C6H8CaO7 (C2/m): theory against experiment

Volume: lab: 9.95 Å³/atom (100 K, diffraction) | calculated: r²SCAN+rVV10 9.5 Å³/atom